First-principles data

Compound & Space group & Functional & V/N [Å^3/atom] & measured \\
\hline
β-Sn$_3$N$_4$ & - & DFT (PBE) & 17.0 & - \\
GeSnO$_4$ & #5 & MACE-MPA-0 (machine-learned potential) & 19.9 & - \\
lanthanum lutetium tantalum oxide LaLuTa$_2$O$_8$ & #3 & BLYP & 13.7 & - \\
In$_3$Ga$_2$Al$_3$PN$_7$ & #8 & PET-OMat-S (machine-learned potential) & 13.9 & - \\
Ga$_2$BAs$_3$ & #44 & DFT (PBE) & 20.2 & - \\
MoVS3Te & Pm & PBE+D3(BJ) & 18.6 & - \\
hafnium zirconium tantalum nitride HfZrTaN$_3$ & #107 & DFT (PBEsol) & 11.2 & - \\
W$_2$Mo$_2$S$_5$Se$_3$ & #8 & r2SCAN+D3(BJ) & 18.9 & - \\
BaCd2Sb2 & P-3m1 & DFT (PBE) & 33.2 & - \\
hcp Ni & P63/mmc & DFT (PBE) & 10.9 & Ni (Fm-3m): volume = 10.94 Å³/atom (293 K, diffraction) \\
Mg8TeS3Se4 & R-3m & DFT (PBEsol) & 19.9 & - \\
L10 NiPd & P4/mmm & r2SCAN meta-GGA & 12.9 & - \\
M'-YTaO4 & P2/c & DFT (PBEsol) & 12.1 & volume = 12.21 Å³/atom (diffraction) \\
magnesium tin oxide Mg$_2$SnO$_4$ & #55 & SevenNet-0 (machine-learned potential) & 11.5 & - \\
Mg$_3$SiGe$_2$N$_6$ & #157 & PET-OMAD-S (machine-learned potential) & 11.6 & - \\
LuAlO3 & R3c & MACE-MPA-0 (machine-learned potential) & 10.3 & - \\
Sn$_2$GeSi$_5$ & #8 & GFN1-xTB (tight binding) & 24.3 & - \\
Hg2ZnSeTe2 & I-4m2 & Stillinger-Weber (force field) & 30.0 & - \\
intermetallic Ru$_2$PtNi & #47 & DFT (PBEsol) & 13.1 & - \\
L11 NiCu & #166 & DFT (PBE) & 11.4 & - \\
Ni$_6$InSnBiSb & #25 & DFT (PBEsol) & 15.5 & - \\
Ba$_5$CaN$_2$Sb$_2$ & #139 & MACE-MPA-0+D3(BJ) (machine-learned potential) & 30.8 & - \\
thallium gallium telluride TlGaTe$_2$ & #140 & WC & 29.3 & volume = 30.48 Å³/atom (diffraction) \\
strontium calcium zinc nitride SrCaZnN$_2$ & #63 & MACE-MPA-0 (machine-learned potential) & 17.9 & - \\
NbSiC$_2$ & #156 & DFT (PBE) & 12.4 & - \\
CrB4 & Pnnm & PET-OMat-S (machine-learned potential) & 7.4 & CrB4 (Immm): volume = 7.45 Å³/atom (diffraction) \\
CsRbPdBr$_5$Cl & #44 & PET-OMAD-S+D3(BJ) (machine-learned potential) & 28.4 & - \\
delta-Ni2Al3 & P-3m1 & EAM (force field) & 13.4 & - \\
intermetallic K$_2$Au$_3$ & #71 & DFT (PBEsol) & 26.2 & volume = 27.04 Å³/atom (diffraction) \\
PdNiSi & Amm2 & DFT (PBEsol) & 12.5 & - \\
SnSiGe$_2$ & #186 & PET-MAD-S 1.6 (machine-learned potential) & 25.3 & - \\
hafnium zirconium nitride HfZr$_7$N$_8$ & #12 & DFT (PBE) & 12.1 & - \\